Calculated properties

| Crystal | Symmetry | System | Theory | Remark | Result | measured |
|---|---|---|---|---|---|---|
| MoTaSe2S2 | P-6m2 | Sb substituting for Ta, 25% Sb | rev-vdW-DF2 | doubtful: the average over energy may be far from the value at the Fermi level itself, and can even change the other way | electronic DOS in a window of about ±0.4 eV centered on the Fermi energy 0.310 states/eV per atom | - |
| Au3Cu3Sn2 | Amm2 | Ag substituting for Au (site 2 of 2), 8.33% Ag | PBEsol | - | electronic DOS in a window of about ±0.4 eV centered on the Fermi energy 0.274 states/eV per atom | - |
| Zr₄CN₃ | Pmmm | - | LDA | - | electronic DOS in a window of about ±0.4 eV centered on the Fermi energy 0.315 states/eV per atom | - |
| W2Ni3Si | P63/mmc | neutral W vacancy, 36-atom cell | PBE | - | electronic DOS in a window of about ±0.4 eV centered on the Fermi energy 0.938 states/eV per atom | - |
| WMoC | P3m1 | - | PBE | - | electronic DOS in a window of about ±0.4 eV centered on the Fermi energy 0.483 states/eV per atom | - |
| ZrTe2 | P-3m1 | neutral Li interstitial, 27-atom cell | r2SCAN | - | electronic DOS in a window of about ±0.4 eV centered on the Fermi energy 0.297 states/eV per atom | - |
| NbW₂MoSe₈ | Pmm2 | neutral interstitial Nb (Nbᵢ), 24-atom host supercell | rev-vdW-DF2 | doubtful: the cells may differ in a second way, such as a distortion that only some of them made, so their differences needn't come from the stated change | electronic DOS in a window of about ±0.4 eV centered on the Fermi energy 0.314 states/eV per atom | - |
| Ti3MoCN3 | Amm2 | W substituting for Mo, 1 in 4 | PBEsol | - | electronic DOS in a window of about ±0.4 eV centered on the Fermi energy 0.358 states/eV per atom | - |
| ReTcO₆ | P4/mmm | neutral Re-on-Tc antisite defect (Re_Tc), 32-atom host supercell | PBEsol | - | electronic DOS in a window of about ±0.4 eV centered on the Fermi energy 0.244 states/eV per atom | - |
| AgAlTe₂ | Pm | Cd-on-Ag substitution (Cd_Ag) (site 2 of 4), 1 out of 8 | PBE | - | electronic DOS in a window of about ±0.4 eV centered on the Fermi energy 0.429 states/eV per atom | - |
| La3Al11 | C2/m | - | PBEsol | - | electronic DOS in a window of about ±0.4 eV centered on the Fermi energy 0.360 states/eV per atom | - |
| Zn₂Al₅ | C2/m | - | LDA | - | electronic DOS in a window of about ±0.4 eV centered on the Fermi energy 0.379 states/eV per atom | - |
| TlIn | R3̄m | - | WC | - | electronic DOS in a window of about ±0.4 eV centered on the Fermi energy 0.504 states/eV per atom | - |
| FeAl | R3̄m | - | PBE | - | electronic DOS in a window of about ±0.4 eV centered on the Fermi energy 1.051 states/eV per atom; spin polarisation of the electronic states near the Fermi level -65.22 %; maximum site-projected spin moment 0.734 μ_B | FeAl (Pm-3m): ordered moment 0 μB (for Fe) |
| Mg₃La₃Tl₂Ga | P6̄ | - | PBE | - | electronic DOS in a window of about ±0.4 eV centered on the Fermi energy 0.505 states/eV per atom; G_VRH 31.95 GPa; Young's modulus (Voigt–Reuss–Hill average) 78.21 GPa; highest Γ-point phonon frequency of the simulation cell 224.2 cm-1; energy relative to the composition-weighted average of MgLaTl and MgLaGa in their P6̄2m forms -0.697 meV atom⁻¹ | - |
| Pt₃Pd₂ | C2/m | - | PBE | doubtful | electronic DOS in a window of about ±0.4 eV centered on the Fermi energy 1.496 states/eV per atom | - |
| LuFe₂ | Fd3̄m | - | PBEsol | - | electronic DOS in a window of about ±0.4 eV centered on the Fermi energy 0.913 states/eV per atom; spin polarisation of the electronic states near the Fermi level -2.16 %; maximum site-projected spin moment 1.611 μ_B | ordered moment 1.7 μB (for Fe, by neutron diffraction) |
| Sn₂Cd₂SSe₃ | Pm | Ga-on-Cd substitution (Ga_Cd) (next to 6 Se), 12.5% Ga-doped | LDA | - | electronic DOS in a window of about ±0.4 eV centered on the Fermi energy 0.175 states/eV per atom | - |
| MoSi₂C₃ | P3m1 | - | LDA | - | electronic DOS in a window of about ±0.4 eV centered on the Fermi energy 0.300 states/eV per atom | - |
| Hf4NbN5 | R-3m | Ta substituting for Hf (site 1 of 2), 8.33% Ta | AM05 | - | electronic DOS in a window of about ±0.4 eV centered on the Fermi energy 0.295 states/eV per atom | - |
| hcp Li | P6₃/mmc | neutral Li vacancy (V_Li), 48-atom host supercell | PBE | - | electronic DOS in a window of about ±0.4 eV centered on the Fermi energy 0.442 states/eV per atom | - |
| Pt₃CoSi₄ | Cmc2₁ | - | PBEsol | - | electronic DOS in a window of about ±0.4 eV centered on the Fermi energy 0.249 states/eV per atom | - |
| W₂B | I4/mcm | Ta-on-W substitution (Ta_W), 1 out of 16 | r2SCAN+SOC | - | electronic DOS in a window of about ±0.4 eV centered on the Fermi energy 0.475 states/eV per atom | - |
| Ti₃NbSi₈ | Amm2 | - | LDA | - | electronic DOS in a window of about ±0.4 eV centered on the Fermi energy 0.333 states/eV per atom | - |
| SnPt2Se6 | P-3m1 | In substituting for Pt, 12.5% In | rev-vdW-DF2 | - | electronic DOS in a window of about ±0.4 eV centered on the Fermi energy 0.235 states/eV per atom | - |
| Ti₄Co₇Ge₆ | Im3̄m | neutral Ti-site vacancy (V_Ti), 34-atom host supercell | PBEsol | - | electronic DOS in a window of about ±0.4 eV centered on the Fermi energy 0.627 states/eV per atom | - |
| Ta₂VS₆ | - | two-dimensional structure | PBEsol | - | electronic DOS in a window of about ±0.4 eV centered on the Fermi energy 0.609 states/eV per atom; spin polarisation of the electronic states near the Fermi level -4.59 %; maximum site-projected spin moment 0.547 μ_B | - |
| W₃MoTe₇Se | Pm | - | optB86b-vdW | - | electronic DOS in a window of about ±0.4 eV centered on the Fermi energy 0.305 states/eV per atom | - |
| HfTiV₂O₈ | - | two-dimensional structure | PBEsol | doubtful | electronic DOS in a window of about ±0.4 eV centered on the Fermi energy 0.488 states/eV per atom; spin polarisation of the electronic states near the Fermi level 98.33 % | - |
| SnO | - | In-on-Sn substitution (In_Sn) in a sheet, 12.5% In-doped | revPBE+D3(BJ) | doubtful: the average over energy may be far from the value at the Fermi level itself, and can even change the other way | electronic DOS in a window of about ±0.4 eV centered on the Fermi energy 0.180 states/eV per atom | - |
| Ni₂Ge | P6₃/mmc | Cd-on-Ge substitution (Cd_Ge), 8.33% Cd-doped | LDA | - | electronic DOS in a window of about ±0.4 eV centered on the Fermi energy 0.600 states/eV per atom | - |
| ThSc3As4 | Pm-3m | Sr substituting for Th, 1 in 4 | rev-vdW-DF2 | - | electronic DOS in a window of about ±0.4 eV centered on the Fermi energy 0.226 states/eV per atom | - |